Simulation summary

We ran DFT (PBEsol) on MgInAlO4 (11-20) (#160) (d_slab = 8.2 Å) and found that its electron affinity (EA) is 3.9 eV. When a (1 1 0)-oriented surface of tiemannite (HgSe) (d_slab = 10.9 Å) is calculated with HSE06 hybrid DFT, the electron affinity (EA) is 4.7 eV. We ran DFT (PBEsol) on TlInS2-II (11-20) (d_slab = 7.7 Å) and found that its electron affinity (EA) is 4.6 eV. We ran SCAN on HgZnSeTe (11-20) (#156) (d_slab = 12.9 Å) and found that its electron affinity (EA) is 4.7 eV. When In2GaAl2As5 (11-20) (#160) (d_slab = 6.3 Å) is calculated with DFT (PBE), the electron affinity (EA) is 4.7 eV. When RbNaF2 (1 1 0) (#123) (d_slab = 7.9 Å) is calculated with DFT (PBEsol), the electron affinity (EA) is 1.0 eV. We ran LAK on InAl4P3As2 (11-20) (#160) (d_slab = 8.0 Å) and found that its electron affinity (EA) is 4.0 eV. When the (110) surface of Li3Cl2I (I4/mmm) (13.7 Å film) is calculated with DFT (PBEsol), the electron affinity (EA) is 1.5 eV. In experiments on SnO (P4/nmm), the electron affinity is 3.8 eV (printed film about 4 nm thick, UPS). When a sheet of SnO (Pmn21) (1 layer) is calculated with DFT-LDA, the electron affinity (EA) is 3.3 eV. When gamma-TeO2 (0 0 1) (d_slab = 17.6 Å) is calculated with HSE06@PBE, the electron affinity (EA) is 3.6 eV. We ran DFT (PBEsol) on the (100) surface of SnSiO4 (I-4) (7.9 Å film) and found that its electron affinity (EA) is 5.4 eV. In experiments on TiO2 (phase not stated), the electron affinity is 4.1 eV. We ran DFT-LDA on TiO2-II (1 0 0) (#60) (d_slab = 9.1 Å) and found that its electron affinity (EA) is 5.7 eV. As measured, GeSe (Pnma) has an electron affinity of 4.27 eV (ionisation energy less the band gap). When a free-standing 2D crystal of rhombohedral GeSe (#160) (2-layer stack) is calculated with rev-vdW-DF2 (remark: doubtful), the electron affinity (EA) is 4.8 eV. When the (010) surface of CsBaI3 (Pnma) (10.5 Å film) is calculated with r2SCAN meta-GGA, the electron affinity (EA) is 1.9 eV. When PdTe2 (0 0 1) (#205) (d_slab = 6.7 Å) is calculated with DFT (PBE), the electron affinity (EA) is 4.7 eV. We ran r2SCAN meta-GGA on a sheet of As2Sb2Br3Cl3I6 (remark: doubtful) and found that its electron affinity (EA) is 3.9 eV. When a neutral Te vacancy (site 1 of 6) in a sheet of Bi3SbTe6 (20 atoms per supercell) is calculated with optB88-vdW, the electron affinity (EA) is 4.6 eV. We ran DFT (PBE) on the (100) surface of PbGeSSe (Pmn21) (10.2 Å film) and found that its electron affinity (EA) is 3.9 eV. We ran r2SCAN+D3(BJ) on a free-standing 2D crystal of BaSnF4 (#129) (2-layer stack) and found that its electron affinity (EA) is 2.1 eV. When LiAgTe (1 1 0) (#216) (d_slab = 9.2 Å) is calculated with PBE+D3(BJ), the electron affinity (EA) is 3.2 eV. We ran revPBE on the (11-20) surface of Ga2PAs (P3m1) (3.9 Å film) and found that its electron affinity (EA) is 3.6 eV. When CsNaCl2 (11-20) (#166) (d_slab = 8.9 Å) is calculated with DFT (PBE), the electron affinity (EA) is 1.4 eV. We ran DFT (PBE) on RbAuBr3 (0 1 0) (#12) (d_slab = 11.2 Å) and found that its electron affinity (EA) is 5.4 eV. When RbAlO2 (1 0 0) (#33) (d_slab = 8.5 Å) is calculated with DFT (PBE), the electron affinity (EA) is 0.8 eV.